Formula	Symmetry	Case	Method	Remark	Result	experiment
LaGaIn2O6	#148	-	optPBE-vdW	-	lowest Γ-point phonon frequency excluding acoustic modes (imaginary reported as negative) 101.1 cm⁻¹	-
Sc4PdAg	#65	-	r2SCAN meta-GGA	-	lowest Γ-point phonon frequency excluding acoustic modes (imaginary reported as negative) 35.33 cm⁻¹	-
Cs2HgGeSe4	I-42m	-3.6% uniaxial strain along [110]	HSE06 hybrid DFT	-	calculated band gap 2.52 eV	-
VCu5	#65	-	HSE06 hybrid DFT	not the ground state; doubtful: the cell isn't fully relaxed	volume 12.8 Å^3/atom	-
In5AlSb6	R3	-	r2SCAN meta-GGA	-	lowest Γ-point phonon frequency excluding acoustic modes (imaginary reported as negative) 33.73 cm⁻¹	-
Ba2PtCu	Amm2	-	DFT-LDA	-	volume 27.7 Å^3/atom	-
MgZn3Se3Te	Amm2	-1.5% biaxial strain in the (001) plane	DFT-LDA	-	calculated band gap 1.06 eV	-
Cu2CaSiS3Se	#8	-	r2SCAN meta-GGA	-	D_calc 3.776 g/cm³; mean nearest-neighbour (NN) spacing 2.264 Å; cell length a 8.123 Å; b 8.579 Å; cell length c 6.106 Å; conventional unit-cell parameter β 130.0 deg	-
VW2	#139	-	DFT (PBEsol)	-	electronic density of states near the Fermi level (within about 0.2 eV) 0.440 states/eV per atom; average Fermi velocity 7.018 10⁵ m/s	-
Ru5Ni	#187	+3.6% uniaxial strain along [1-100], other dimensions held	r2SCAN meta-GGA	-	electronic density of states near the Fermi level (within about 0.2 eV) 0.953 states/eV per atom; E(ε) − E(0) 26.65 meV per atom; uniaxial stress (tension positive) 17.29 GPa	-
Ba2YK5S6	C2/m	-	DFT (PBEsol)	-	lowest Γ-point phonon frequency excluding acoustic modes (imaginary reported as negative) -50.69 cm⁻¹; mean high-frequency relative permittivity 4.018; directionally averaged long-wavelength refractive index 2.005	-
CsNaS	#131	-	DFT (PBEsol)	without LO-TO splitting	highest phonon wavenumber at q = 0 (without LO–TO splitting) 209 cm⁻¹	-
VMn2Zn	P4/mmm	-	DFT (PBEsol)	doubtful	magnetization M 0.70 μ_B/atom	-
NbCdCl4	#12	-	PBEsol+DMFT	-	maximum dynamically screened moment of a d shell in the paramagnetic state 0.324 μ_B; largest equal-time local magnetic moment of any d shell 1.657 μ_B; quasiparticle mass enhancement factor m*/mb 1.269	-
BeHF	I212121	-	optPBE-vdW	-	volume 10.5 Å^3/atom	-
MgCd3Sn2O8	R-3m	-	r2SCAN meta-GGA	-	cell length a 6.335 Å; cell length c 16.00 Å; D_calc 6.511 g/cm³; mean nearest-neighbour (NN) spacing 2.049 Å	-
LiBaSb	#187	on the lattice of LiBaAs	PET-MAD-S 1.6 (machine-learned potential)	-	lowest Γ-point phonon frequency excluding acoustic modes (imaginary reported as negative) 107.8 cm⁻¹	-
calcium ferrite-type strontium indate	-	-	HSE06 hybrid DFT	-	volume 13.2 Å^3/atom	volume 13.10 Å³/atom (diffraction)
LuBiV2O8	#119	-	r2SCAN meta-GGA	-	harmonic mean of the directional hole effective masses 1.278 mₑ; Hill-averaged shear modulus GH 48.12 GPa; VRH Young's modulus 129.2 GPa; frequency of the highest optical mode at Γ in the computed cell 898.7 cm⁻¹; formation energy referenced to the I41/amd phases of BiVO4 and LuVO4 10.36 meV per atom; Hill-averaged Poisson ratio 0.343	-
Sr2SF2	#164	-	r2SCAN meta-GGA	-	volume 20.7 Å^3/atom	-
BeGaB	#216	-	SevenNet-l3i5 (machine-learned potential)	-	volume 10.3 Å^3/atom	-
LuVS4	#15	-	DFT (PBEsol)	-	heat of formation -1.19 eV atom⁻¹	-
Li3SbS4 (lithium thioantimonate)	#215	-0.5% biaxial strain in the (001) plane	HISS	-	calculated band gap 2.76 eV	-
LiRhPdZn	#216	-	PET-OMAD-S (machine-learned potential)	-	lowest Γ-point phonon frequency excluding acoustic modes (imaginary reported as negative) 156.7 cm⁻¹	-